DFT results

Formula & Symmetry & Case & measured & Method & Remark & Highest zone-center phonon frequency [cm⁻¹] \\
\hline
AlYSc$_{2}$O$_{6}$ & R$\bar{3}$ & - & - & DFT (PBEsol) & without LO-TO splitting & 649 \\
Cu5Au & C2/m & - & - & DFT (PBEsol) & without LO-TO splitting & 241 \\
CdSnTe$_{2}$ & P3m1 & - & - & vdW-DF3-opt2 & without LO-TO splitting & 168 \\
LiAuRb$_{2}$Se$_{2}$ & C2/m & - & - & DFT (PBEsol) & without LO-TO splitting & 533 \\
MoPt2-type Pt$_{2}$V & - & ε$_{biax}$ = -0.75% in the (010) plane & - & DFT (PBEsol) & without LO-TO splitting & 235 \\
PtSn$_{3}$S$_{6}$Se$_{2}$ & P3m1 & - & - & rVV10 & without LO-TO splitting & 325 \\
HF & Cmc2$_{1}$ & at 1 GPa & - & r2SCAN+D3(BJ) & without LO-TO splitting & 3264 \\
VYS$_{4}$ & P$\bar{1}$ & at 1 GPa & - & PET-OMat-S+D3(BJ) (machine-learned potential) & without LO-TO splitting & 533 \\
CoFeSrSi$_{2}$ & I$\bar{4}$m2 & ε$_{biax}$ = +2.25% in the (001) plane & - & HSE06 hybrid DFT & without LO-TO splitting & 403 \\
α-nitrogen (N) & - & at 1.5 GPa & N2 (Pa-3) at ambient pressure: highest zone-centre phonon = 2328 cm⁻¹ (Raman) & vdW-DF3-opt1 & without LO-TO splitting & 2379 \\
Ge3Si & Pmma & -3% biaxial strain in the (010) plane & - & PET-MAD-S 1.6 (machine-learned potential) & without LO-TO splitting & 422 \\
Pt$_{2}$Ru & P$\bar{3}$m1 & - & - & r2SCAN meta-GGA & without LO-TO splitting & 205 \\
Bi2S2Te & C2/m & +0.75% uniaxial strain along [100] & - & rev-vdW-DF2 & without LO-TO splitting & 231 \\
Ga$_{2}$In$_{2}$NAs$_{3}$ & P3m1 & - & - & PET-OMat-S (machine-learned potential) & without LO-TO splitting & 481 \\
Zn$_{2}$N & Pnnm & at the lattice parameters of Co$_{2}$N & - & HSEsol & without LO-TO splitting & 776 \\
Ca2Cu2Sn & Cmmm & on the lattice of Y2Cu2Sn & - & PET-OMat-S (machine-learned potential) & without LO-TO splitting & 209 \\